LDA predicts that PbSi7C2Ge6 (#44) has a volume per atom of 18.1 A^3/atom. r2SCAN gives SrRuO4F (#12) (cell parameters taken from CaRuO4F) (remark: without LO-TO splitting) a highest Γ-point phonon frequency of 948 cm^-1. PET-OMat-S (machine-learned potential) predicts that CdHg2STe2 (#156) has a Voigt–Reuss–Hill shear modulus of 13.77 GPa, an E_VRH of 36.83 GPa, an elastic constant C11 of 59.62 GPa, an elastic constant C12 of 27.43 GPa, an elastic constant C13 of 25.05 GPa and an elastic constant C33 of 64.75 GPa. MACE-MPA-0 (machine-learned potential) gives K2ScInCl6 (R-3) a formation energy per atom of -1.94 eV per atom. BLYP predicts that Ni5Cu (#123) has a volume per atom of 11.6 A^3/atom. PET-MAD-S 1.6 (machine-learned potential) gives CuAl2S3Br (#8) a Voigt–Reuss–Hill shear modulus of 25.33 GPa, an E_VRH of 64.37 GPa, a frequency of the highest optical mode at Γ in the computed cell of 454.8 cm^-1, a Poisson's ratio (Hill) of 0.271, a longitudinal sound speed in the polycrystalline material of 4.976 km s⁻¹ and a shear sound speed (polycrystalline) of 2.790 km s⁻¹. PBEsol predicts that chalcopyrite CuGaTe2 (uniaxial ε_[001] = +1.5%, ε⊥ = 0) has a frequency of the lowest Γ-point optical mode (negative values denote imaginary frequencies) of 57.32 cm^-1. HSE06+D3(BJ) gives PdS2Cl2 (#12) a volume per atom of 20.0 A^3/atom. HSE06 predicts that Hf8CuRuRh2 (#139) has a volume per atom of 18.7 A^3/atom. r2SCAN predicts that MoRe8 (#139) has an electronic density of states near the Fermi level (within about 0.2 eV) of 0.941 states/eV per atom. PBEsol gives TiFeNiAl (#216) (+3% (001) biaxial strain) a volume per atom of 12.4 A^3/atom. r2SCAN gives TaNi2Si2 (#139) a crystallographic density Dx of 9.308 g cm⁻³, a mean distance to the closest neighbouring atom of 2.338 Å, a lattice constant a of 3.574 Å, a length of lattice vector c of 9.905 Å and an average Ta-site bond length (16 nearest neighbors) of 2.914 Å. AM05 predicts that BaSrPb2O6 (#121) has a volume per atom of 15.4 A^3/atom. SG4 gives Rb2AuBi (#63) a formation energy per atom of -0.32 eV per atom. PBEsol gives Al3Ga2Sb2As3 (Cm) (+1% biaxial strain in the (001) plane, other dimensions held) a frequency of the lowest Γ-point optical mode (negative values denote imaginary frequencies) of 51.66 cm^-1. SCAN0 gives BaPdSe2O6 (#15) a calculated VBM–CBM gap of 4.48 eV. When BaPdSe2O6 (C2/c) is measured, the band gap is 2.15 eV (powder, diffuse reflectance absorption edge). HSE06 predicts that KBaSb (#129) has a calculated minimum vertical band gap of 1.382 eV and a median optical excitation energy of 3.648 eV. r2SCAN+rVV10 gives Sc4Al3GaO12 (#2) an average electron effective mass of 3.41 m₀. PET-OMat-S (machine-learned potential) gives TiRu5Si4 (#123) a frequency of the lowest Γ-point optical mode (negative values denote imaginary frequencies) of 56.03 cm^-1. LDA predicts that wurtzite InAs ([11-20] axis strained uniaxially by -1%) has a volume per atom of 27.5 A^3/atom. When unstrained InAs (F-43m) is measured, the volume is 27.79 Å³/atom (diffraction). r2SCAN predicts that L12 ZrAl3 (#221) (P = 12 GPa) has a lattice constant a of 3.964 Å, a crystallographic density Dx of 4.590 g cm⁻³, a mean distance to the closest neighbouring atom of 2.803 Å, a minimum first-shell distance around Zr of 2.803 Å, a longest Zr–neighbour distance in the first coordination sphere of 2.803 Å and a change in cell volume of -8.639 %. Experiment gives ZrAl3 (tetragonal, I4/mmm) at ambient pressure a density of 4.1 g/cm³. Experiment gives ZrAl3 (L1_2, Pm-3m) at ambient pressure a = 4.073 Å (metastable cubic phase). HISS predicts that K4TlF5 (#79) (cell parameters taken from Rb4TlF5) has a calculated VBM–CBM gap of 6.17 eV. vdW-DF-cx gives CaYIrRh3 (#160) (+1.2% shear deformation between [0001] and [1-100]) an electronic density of states near the Fermi level (within about 0.2 eV) of 0.837 states/eV per atom, an E_strain of 0.469 meV per atom and a shear stress of 0.718 GPa. r2SCAN gives YZnNiSn2 (#119) a frequency of the lowest Γ-point optical mode (negative values denote imaginary frequencies) of -55.37 cm^-1.